crystal  symmetry  experimental value  theory  result
Sr3TlBi2  #71  -  r2SCAN+rVV10  Bi 6p orbital occupancy per atom 4.6; centre of gravity of the occupied Bi 6p states with respect to the Fermi energy -1.34 eV
Bi2Te3  R-3c  Bi2Te3 (R-3m): pressure slope of the gap = -20 meV/GPa, bulk modulus = 28.1 GPa (powder, equation-of-state fit below 3.2 GPa)  r2SCAN+rVV10  rate of change of the band gap with pressure 26.3 meV/GPa; calculated band gap volume deformation potential -1.10 eV; calculated direct band gap deformation potential ∂Eg,dir/∂ln V -0.51 eV; bulk modulus B 41.9 GPa
CsCuTcBr6  #149  -  r2SCAN+rVV10 shifted to the HSE06 gap  calculated absorption onset energy minus bandgap 0.00 eV; direct optical absorption onset E_onset at 10 μm⁻¹ 1.44 eV; direct absorption coefficient at 589 nm 0.00 per μm; theoretical maximum power conversion efficiency of a 0.5 μm thick solar cell from direct absorption 21.9 %
KLiPuCl6  #163  -  r2SCAN+rVV10  electron density-of-states effective mass 22 m0; effective DOS Nc (T = 300 K) 2.6e+21 cm^-3; energy distance to the next-lowest conduction band with the same spin orientation 0.00 eV; effective mass of holes 20 m0; hole DOS mass mdh 9.7 m0; effective density of states in the valence band at room temperature 7.6e+20 cm^-3
PdAsO4·H2O  #15  -  r²SCAN  calculated Eg^dir 1.30 eV
LaZr2Rh2  #139  -  r²SCAN  E_f -0.68 eV per atom
Ni2PdGa  #123  -  r²SCAN  real part of the dielectric function at 633 nm -14; imaginary part of the relative permittivity at 633 nm 28
InSnSe  #139  -  HSE  calculated energy gap 0.00 eV
C15H14N2O  P-1  -  r2SCAN+rVV10  elastic shear modulus 5.5 GPa; tensile modulus 14.6 GPa; Poisson's ratio ν 0.32; ρ 1.39 g cm⁻³; bulk modulus B 12.8 GPa; universal anisotropy index (5G_V/GR + KV/KR − 6) 2.4
Ce4O3Cl4  Pmm2  -  r2SCAN+U  electron band mass 2.90 m0
barium stannate  #166  BaSnO3 (cubic perovskite, Pm-3m): electron mass = 0.36 m_e (film, 7.6e+20 carriers per cm³, degenerate n-type, raised by nonparabolicity)  r²SCAN  electron band mass 0.34 m0
UCo  I213  -  r²SCAN  plasma frequency ωp 1.14 eV; Fermi velocity vF (rms) 1.06 ×10⁵ m/s; ρ0λ product 46.0 ×10⁻¹⁶ Ω m²